SnGe (space group P-6m2, #187) | GFN1-xTB (tight binding) | V/N 28 Å³/atom
Heusler ScCu$_2$In (space group Fm-3m, #225) | PET-OMat-S (machine-learned potential) | V/N 16 Å³/atom [experiment: volume = 16.09 Å³/atom (diffraction)]
KNa$_2$CdH$_5$ (space group Immm, #71) | DFT (PBEsol) | V/N 14 Å³/atom
PdAu3Zn4 (space group P4/mmm) | N12 | V/N 15 Å³/atom
KLiMgSe$_2$ (space group I-4m2, #119) | MACE-MPA-0+D3(BJ) (machine-learned potential) | V/N 24 Å³/atom
Cd$_2$Hg$_3$STe$_4$ (space group Cm, #8) | DFT-LDA | V/N 32 Å³/atom
NbW$_4$MoC$_6$ (space group P-6m2, #187) | AM05 | V/N 10 Å³/atom
RbGaC2O6 (space group R-3) | SevenNet-0 (machine-learned potential) | V/N 13 Å³/atom